AlWO4 (C2/m): theory against experiment

Density: calculated: r2SCAN 7.69 g/cm³; r²SCANh 6.6 g/cm³; r²SCAN+U 7.67 g/cm³; HSE06 7.73 g/cm³; r²SCAN+D4 7.73 g/cm³; r²SCAN+U+rVV10 7.72 g/cm³; PBE 7.48 g/cm³; r²SCAN+rVV10 7.73 g/cm³ | expt.: 7.69 g/cm³ (single crystal)
Volume: calculated: PET-MAD-S 1.6 (machine-learned potential) 9.909 Å³/atom; HSE06 9.84 Å³/atom; PET-OMAD-S+D3(BJ) (machine-learned potential) 9.808 Å³/atom; PET-OMAD-S (machine-learned potential) 9.931 Å³/atom; PBEsol 9.944 Å³/atom; GAM 10.2 Å³/atom; PBE 10.17 Å³/atom; LDA 9.672 Å³/atom; r²SCAN+D4 9.84 Å³/atom; PET-MAD-S 1.6+D3(BJ) (machine-learned potential) 9.842 Å³/atom; r²SCANh 9.81 Å³/atom; r2SCAN 9.9 Å³/atom; r²SCAN+U+rVV10 9.86 Å³/atom; TM 9.997 Å³/atom | expt.: 9.78 Å³/atom (diffraction)